First-principles data

Mn11Pd21 (P4/mmm) by r²SCAN -> shear modulus 60 GPa, Young's modulus 158 GPa
orthorhombic LaInO3 (Pnma, No. 62) by derived from the RPA on formation and cohesion (on r2SCAN's orbitals) -> formation energy per O atom by the RPA -4.63 eV
Ag2HgSiSeS3 (P1), no spin by r²SCAN -> theoretical band gap 1.18 eV
pyrophanite (MnTiO3) (R-3, No. 148) by r2SCAN+U, at 300 K with vibrations -> volume at 300 K with vibrations by r2SCAN+U 11.04 Å³ per atom; vs experiment: volume = 10.89 Å³/atom (diffraction)